Simulation summary

Compound & Symmetry & Case & Functional & Remark & Result & measured \\
\hline
MgSnSSe & C2/m & - & DFT (PBEsol) & - & Γ-point frequency of the computational cell's topmost phonon branch 324.3 cm⁻¹ & - \\
beta-tungsten diphosphide & - & under +2.25% shear between [010] and [100] & r2SCAN meta-GGA & - & theoretical bandgap 0.00 eV & unstrained WP2 (Cmc21): band gap 0 eV (a metal, no gap) \\
ordered Ba0.25Sr0.5Ca0.25O & Cmmm, No. 65 & -0.8% equibiaxial strain in (001) & rigid-ion Morse (force field) & - & cell volume per atom 16.7 A^3/atom & - \\
HfTi2SiC4 & P3m1 & - & SevenNet-0 (machine-learned potential) & doubtful: it relaxed to a cell whose proportions differ from the given one's by over 8%; without LO-TO splitting & ω_max(Γ) 727 cm⁻¹ & - \\
Co1 Mo3 Rh2 & P-6m2, No. 187 & at p = 2 GPa & PET-OMat-S (machine-learned potential) & - & cell volume per atom 14.1 A^3/atom & - \\
rhombohedral molybdenum(IV) sulfide & - & +2% [1-100] uniaxial strain, lateral dimensions fixed & DFT-LDA & without LO-TO splitting & ω_max(Γ) 466 cm⁻¹ & unstrained MoS2 (P63/mmc): highest zone-centre phonon 470 cm⁻¹ (300 K, infrared reflectivity) \\
O1 Po1 Sr2 & P4/nmm, No. 129 & - & mBEEF & - & cell volume per atom 28.8 A^3/atom & - \\
Cs1 F6 K1 Se1 & P312, No. 149 & - & r2SCAN meta-GGA & - & electron band mass 2.34 m_0 & - \\